| Formula | Symmetry | Case | Method | Remark | Result | experimental value |
|---|---|---|---|---|---|---|
| Nb4C3Hf | P63/mmc | -1.5% biaxial strain in the (0001) plane | DFT-PBEsol | - | out-of-plane strain normal to (0001) 0.972 % | - |
| Ni9PtFe2 | Cmmm | - | TPSS | - | density of states N(E) averaged over approximately EF ± 0.4 eV 1.008 states/eV per atom; spin polarisation of the electronic states near the Fermi level -54.74 %; largest on-site spin moment 2.874 Bohr magnetons | - |
| P2-NaCoO2 | P63/mmc | - | DFT-PBE | - | formation enthalpy -1.3 eV per atom | - |
| Heusler LuCu2In | Fm-3m | - | DFT (r2SCAN) | doubtful: it includes the strain energy of another functional's geometry | formation enthalpy -0.3 eV per atom | - |
| AuSe3 | P4/mmm | - | PBE+D3(BJ) | - | density of states N(E) averaged over approximately EF ± 0.2 eV 0.441 states/eV per atom; average Fermi velocity 11.20 10⁵ m/s | - |
| hexagonal gallium phosphide | - | +2.4% uniaxial strain along [11-20], other dimensions held | PBE0@PBE | - | calculated lowest direct bandgap 2.422 eV | GaP (P63mc): band gap = 2.19 eV (nanostructure, film, 10 K, photoluminescence excitation) |
| HfTiPb2O6 | Pmm2 | -3% biaxial strain in the (001) plane | DFT (LDA) | doubtful | hole effective mass (harmonic mean over directions) 0.442 m_0 | - |
| Ba2PNbO6 | P4/mmm | - | MACE-MPA-0 (machine-learned potential) | doubtful: it relaxed to a cell whose proportions differ from the given one's by over 8% | mean atomic volume 15 Å^3/atom | - |
| MnCdSSe | Cm | +1.2% shear strain between [010] and [001] | HSEsol | - | calculated band gap Eg 2.3 eV | - |
| ZnCdO2 | Pmc21 | +0.5% uniaxial strain along [100] | DFT-PBE | - | a-axis lattice constant 3.457 angstrom; lattice constant b 6.058 angstrom; lattice parameter c 5.572 angstrom; mass density 5.971 g/cm3; mean nearest-neighbor separation 2.058 angstrom; minimum distance from Cd to its nearest neighbors 2.214 angstrom | - |
| FeLi2Te2 | P-4m2 | spins alternating (100) planes | DFT (r2SCAN) | - | calculated band gap Eg 0.4 eV | - |
| PbSi5Ge6 | P3m1 | - | DFT-PBEsol | doubtful: it includes the strain energy of another functional's geometry | formation enthalpy 0.1 eV per atom | - |
| SZO (SrZrO3) | I4/mcm | on the lattice of SrTiO3 | DFT (r2SCAN) | - | calculated band gap Eg 4.6 eV | - |
| WSO6 | P4/mmm | - | MACE-MPA-0 (machine-learned potential) | - | Hill shear modulus 127.2 GPa; VRH-averaged elastic modulus E 313.4 GPa; C11 524.3 GPa; C12 17.24 GPa; C13 27.03 GPa; C33 563.1 GPa | - |
| GaInSc2O6 | Cm | -0.75% uniaxial strain along [010] | DFT-PBE | - | mean atomic volume 12 Å^3/atom | - |
| Cs2CuAlCl6 | P-3m1 | - | DFT-PBEsol | doubtful | hole effective mass (harmonic mean over directions) 8.751 m_0 | - |
| L11 PtCo | - | no spin | MS2 | doubtful: it includes the strain energy of another functional's geometry | energy difference ΔE relative to the calculation started from ferromagnetic (FM) order 514.6 meV per Co atom | - |
| Y2Sc2InN5 | R3m | -2.25% uniaxial strain along [0001], other dimensions held | RPBE | - | hole effective mass (harmonic mean over directions) 0.606 m_0 | - |
| hexagonal close-packed yttrium | - | - | DFT (r2SCAN) | - | lowest q = 0 optical phonon frequency ν_opt (minus sign if imaginary) 86.54 cm^-1 | - |
| CuNaSe | P4/nmm | - | RPBE | without LO-TO splitting | ω_max(Γ) 175 cm^-1 | - |
| NbZrSiN | R3m | - | DFT (LDA) | - | mean atomic volume 14 Å^3/atom | - |
| InGa3S4 | P3m1 | - | r2SCAN+rVV10 | - | calculated lowest direct bandgap 1.788 eV | - |
| CdCa5O6 | Cm | - | DFT-PBEsol | - | calculated band gap Eg 2.4 eV | - |
| tungsten phosphide (WP) | F-43m | - | PET-OMat-S (machine-learned potential) | - | mean atomic volume 20 Å^3/atom | WP (Pnma): volume = 14.39 Å³/atom (diffraction) |